Simulation summary

Formula, Symmetry, System, Functional, Remark, Result, experiment
MgCdZn4O6, P2/m, -0.8% biaxial strain in the (001) plane, PBEsol, -, electron effective mass m* 0.19 m_0, -
Sn3TiO8, "Immm, #71", -, r2SCAN, -, volume per atom 12 A^3/atom, -
AlInAs2, "P-6m2, #187", -, TPSS, doubtful: it includes the strain energy of another functional's geometry, formation energy per atom 0.0 eV atom⁻¹, -
orthorhombic perovskite ZrSrO3, "Pnma, #62", -, rigid-ion Morse (force field), -, volume per atom 14 A^3/atom, volume = 13.79 Å³/atom (diffraction)
GdScO3, Pnma, "+1.6% uniaxial strain along [010], other dimensions held", r2SCAN, -, electron effective mass m* 2.29 m_0, -
MoWTaP3, "Cm, #8", -1% biaxial strain in the (100) plane, PBE, -, distance from phosphorus to the furthest atom in its first coordination sphere 2.509 Å; ε⊥ (normal to the (100) plane) 0.585 %, -
SbAlPAs, "Pmn2_1, #31", -, PET-OMat-S (machine-learned potential), without LO-TO splitting, maximum zone-center phonon frequency (no LO-TO splitting) 437 cm⁻¹, -
PbCu2O2, "C2/c, #15", -1.5% biaxial strain in the (010) plane, r2SCAN, -, volume per atom 15 A^3/atom, unstrained PbCu2O2 (C2/c): volume = 15.08 Å³/atom (diffraction)
Ti2NbMoS8, C2/m, -1% biaxial strain in the (100) plane, PBEsol, -, distance from niobium to the furthest atom in its first coordination sphere 2.446 Å; ε⊥ (normal to the (100) plane) 0.827 %, -
Te, Pm-3m, -0.75% biaxial strain in the (110) plane, MACE-MPA-0 (machine-learned potential), -, E_strain 0.513 meV per atom; half-trace of the in-plane stress tensor (compression negative) -0.337 GPa, -
SnMg2SiN4, "C2, #5", at 4 GPa, PBE, -, electron effective mass m* 0.26 m_0, -
W2MnO6, P1, -, PBE+U, -, lattice parameter along the a axis 4.778 Å; b 8.928 Å; length of lattice vector c 9.026 Å, -
MoTaS3Se, "P3m1, #156", -2% uniaxial strain along [1-100], rev-vdW-DF2, -, mean transverse normal strain 0.436 %, -
NbZrHfN3, "P3m1, #156", -, PBE+D3(BJ), -, formation energy per atom -1.6 eV atom⁻¹, -
K2ClBr, "R-3m, #166", on the lattice of Tl2ClBr, PBEsol, -, avg. NN distance rNN 3.197 Å; avg. NN distance at the K site (6 neighbors) 3.222 Å, -
SnMnTi2, "Fm-3m, #225", -, WC, doubtful: it includes the strain energy of another functional's geometry, formation energy per atom -0.1 eV atom⁻¹, -
ScN, "P6_3/mmc, #194", started as NiAs type, PET-OMAD-S (machine-learned potential), -, θD^el 811.0 K, ScN (Fm-3m): Debye temperature = 721 K
NiCo2Ir, "P4/mmm, #123", at 4 GPa, MACE-MPA-0 (machine-learned potential), -, lowest zone-center optical phonon frequency (negative if imaginary) 115.2 cm⁻¹, -
ZrSnS3Se, P3m1, -, LDA, -, volume per atom 22 A^3/atom, -
Zn2HgCdS4, "P1, #1", Cm order with 54% unlike pairs, PET-OMat-S (machine-learned potential), -, relative energy taking the Cm atomic ordering with 46% unlike-species pairs as zero -20.16 meV per atom, -
Sn4TaS10, "P-3m1, #164", -, rVV10, -, volume per atom 23 A^3/atom, -
NbBiLi2O6, "R3, #146", -, PBE, -, lattice parameter along the a axis 5.280 Å; length of lattice vector c 14.17 Å; ρ 5.995 g/cm³; avg. NN distance rNN 1.985 Å; shortest Li–X distance (X in the first shell) 1.985 Å; distance from lithium to the furthest atom in its first coordination sphere 2.278 Å, -
AlAg, "Cmmm, #65", -, PBE, -, formation energy per atom 0.0 eV atom⁻¹, -
Si3Sn, "P-4m2, #115", +1.6% biaxial strain in the (001) plane, LDA, -, E_strain 4.747 meV per atom; half-trace of the in-plane stress tensor (compression negative) 2.040 GPa, -
Pt4S2Se3Te3, "P3m1, #156", -, PBE+D3(BJ), doubtful: it relaxed to a cell whose proportions differ from the given one's by over 8%, DOS within ~0.4 eV of EF 0.323 states/eV per atom, -
ZrTi5N4O6, Cm, +1% biaxial strain in the (001) plane, PBE, -, volume per atom 12 A^3/atom, -
ScInSeTe2, -, 2D sheet, PBE, -, electron affinity (EA) 5.1 eV, -
Sr3VCrO6, C2/c, -, PBE+U, -, highest spin magnetic moment among all atomic sites 2.870 Bohr magnetons, -
Ni6Pd3PtCo2, "Pmm2, #25", -, PBE, -, DOS within ~0.4 eV of EF 1.401 states/eV per atom; near-EF spin polarization -70.02 %; highest spin magnetic moment among all atomic sites 2.012 Bohr magnetons, -
TlAlPt4P3I3, "P3m1, #156", -3% uniaxial strain along [0001], PBEsol, -, volume per atom 21 A^3/atom, -
WMo6C7, P-6m2, -, PBEsol, -, volume per atom 10 A^3/atom, -
Ag3Sb, "P-6m2, #187", +1% biaxial strain in the (0001) plane, AM05, -, volume per atom 19 A^3/atom, unstrained Ag3Sb (Pmm2): volume = 18.93 Å³/atom (diffraction)